formula & space group & case & functional & remark & result & measured \\
\hline
Al$_2$B$_5$N$_6$P & R3m, #160 & - & optB88-vdW & - & electronic density of states near the Fermi level (within about 0.4 eV) 0.034 states/eV per atom & - \\
Sr$_2$PtI & P2$_1$/m, #11 & - & HSE12 & - & electronic density of states near the Fermi level (within about 0.4 eV) 0.294 states/eV per atom & - \\
eta-Mn$_3$N$_2$ & - & -2.4% uniaxial strain along [001] & HSE06 & - & electronic density of states near the Fermi level (within about 0.4 eV) 0.151 states/eV per atom; maximum local spin moment 3.880 μ_B; strain energy 7.333 meV atom⁻¹; uniaxial stress (tension positive) -8.744 GPa & unstrained Mn3N2 (I4/mmm): ordered moment = 3.4 μB (for Mn, 11 K, neutron powder diffraction) \\
Ti$_2$MnTl & P4/mmm, #123 & - & BEEF-vdW & - & electronic density of states near the Fermi level (within about 0.4 eV) 0.738 states/eV per atom & - \\
Ge$_5$C & P2$_1$, #4 & - & HISS & doubtful: it relaxed to a cell whose proportions differ from the given one's by over 8% & electronic density of states near the Fermi level (within about 0.4 eV) 0.059 states/eV per atom & - \\
WTiZrSnS8 & P-1 & - & N12 & - & electronic density of states near the Fermi level (within about 0.4 eV) 0.349 states/eV per atom & - \\
YTiN$_2$ & C2/m, #12 & - & vdW-DF3-opt1 & - & electronic density of states near the Fermi level (within about 0.4 eV) 0.332 states/eV per atom & - \\
MgZnIn & F-43m, #216 & - & r2SCAN+D4 & - & electronic density of states near the Fermi level (within about 0.4 eV) 0.332 states/eV per atom & - \\
Sn$_4$SeS$_5$ & Pm, #6 & - & r2SCAN+D3(BJ) & - & electronic density of states near the Fermi level (within about 0.4 eV) 0.312 states/eV per atom; highest Gamma-point phonon wavenumber of the calculated cell 287.4 cm^-1; ΔH$_{mix}$ relative to Sn$_2$Se$_3$ (R-3m) and Sn$_2$S$_3$ (R-3m) -0.895 meV atom⁻¹ & - \\
Sr$_4$Pd$_4$Sb$_3$As & Imm2, #44 & - & PBEsol & doubtful & electronic density of states near the Fermi level (within about 0.4 eV) 0.655 states/eV per atom & - \\
Bi4S3 & R-3m & - & rVV10 & - & electronic density of states near the Fermi level (within about 0.4 eV) 0.185 states/eV per atom & - \\
Sc$_2$Ag$_3$ & I4/mmm, #139 & - & LDA & - & electronic density of states near the Fermi level (within about 0.4 eV) 0.731 states/eV per atom & - \\
SrZn$_2$Bi$_2$ & C2/m, #12 & - & rMS-RPBEl & - & electronic density of states near the Fermi level (within about 0.4 eV) 0.094 states/eV per atom & - \\
ScPt$_2$Ag & P4/mmm, #123 & - & HSE06 & - & electronic density of states near the Fermi level (within about 0.4 eV) 0.152 states/eV per atom & - \\
A15 Zr$_3$Au & - & - & r2SCAN+D3(BJ) & - & electronic density of states near the Fermi level (within about 0.4 eV) 0.931 states/eV per atom & - \\
Ti$_4$S$_5$Te$_3$ & P3m1, #156 & -1.2% uniaxial strain along [11-20] & HSE06+D3(BJ) & - & electronic density of states near the Fermi level (within about 0.4 eV) 0.305 states/eV per atom; strain energy 0.734 meV atom⁻¹; uniaxial stress (tension positive) -1.079 GPa & - \\
HfZrCr$_3$Mo & R3m, #160 & - & r2SCAN & - & electronic density of states near the Fermi level (within about 0.4 eV) 0.686 states/eV per atom; highest Gamma-point phonon wavenumber of the calculated cell 342.5 cm^-1; ΔH$_{mix}$ relative to HfZrCr$_4$ (F-43m) and HfZrMo$_4$ (F-43m) 17.51 meV atom⁻¹ & - \\
Sc3SnC & Pm-3m & - & HSE06 & - & electronic density of states near the Fermi level (within about 0.4 eV) 0.380 states/eV per atom & - \\
CaPd$_2$SiAs & Fmm2, #42 & - & HISS & - & electronic density of states near the Fermi level (within about 0.4 eV) 0.325 states/eV per atom & - \\
Au3SbSe4 & I-42m & - & LDA & - & electronic density of states near the Fermi level (within about 0.4 eV) 0.461 states/eV per atom & - \\
PtSn & P2$_1$3, #198 & - & BEEF-vdW & - & electronic density of states near the Fermi level (within about 0.4 eV) 0.415 states/eV per atom & - \\
MgLaPdSi$_2$ & F222, #22 & - & HISS & - & electronic density of states near the Fermi level (within about 0.4 eV) 0.206 states/eV per atom & - \\
NbTi$_5$C$_6$ & P-3m1, #164 & - & optB86b-vdW & - & electronic density of states near the Fermi level (within about 0.4 eV) 0.226 states/eV per atom & - \\
YTaAs & I4/mmm, #139 & - & LAK & doubtful & electronic density of states near the Fermi level (within about 0.4 eV) 0.516 states/eV per atom & - \\
FeCo$_2$In$_2$Ga$_2$ & Fmmm, #69 & - & LDA & doubtful: the cells may be in different spin or electronic states, so their differences needn't come from the stated change & electronic density of states near the Fermi level (within about 0.4 eV) 0.788 states/eV per atom & - \\
IrIn & Pm-3m, #221 & - & TM & - & electronic density of states near the Fermi level (within about 0.4 eV) 0.522 states/eV per atom & - \\
Sn$_2$S$_3$ & C2/m, #12 & - & LDA & - & electronic density of states near the Fermi level (within about 0.4 eV) 0.334 states/eV per atom & - \\
Zr$_4$CuPd$_3$Al$_4$ & P2/m, #10 & - & optB88-vdW & doubtful: a missing or small moment may come from starting with too little spin, or none & electronic density of states near the Fermi level (within about 0.4 eV) 0.995 states/eV per atom; maximum local spin moment 0.000 μ_B & - \\
Fe$_3$CoS$_4$ & I-42m, #121 & - & HSE06+D3(BJ) & - & electronic density of states near the Fermi level (within about 0.4 eV) 0.216 states/eV per atom; Voigt–Reuss–Hill shear modulus 47.13 GPa; Hill-averaged Young's modulus 115.7 GPa; highest Gamma-point phonon wavenumber of the calculated cell 473.9 cm^-1; ΔH$_{mix}$ relative to FeS (P4/nmm) and CoS (P4/nmm) -27.06 meV atom⁻¹; polycrystalline Poisson's ratio ν (Hill average) 0.227 & - \\
NbPt$_3$ & Fmmm, #69 & - & r2SCAN & - & electronic density of states near the Fermi level (within about 0.4 eV) 0.509 states/eV per atom; highest Gamma-point phonon wavenumber of the calculated cell 179.5 cm^-1 & - \\
In$_4$Te$_3$N & Pm-3m, #221 & - & MS-B86bl & - & electronic density of states near the Fermi level (within about 0.4 eV) 0.406 states/eV per atom & - \\
Zr2TaRu6Al3 & Cmmm & - & HSE06 & - & electronic density of states near the Fermi level (within about 0.4 eV) 0.282 states/eV per atom & - \\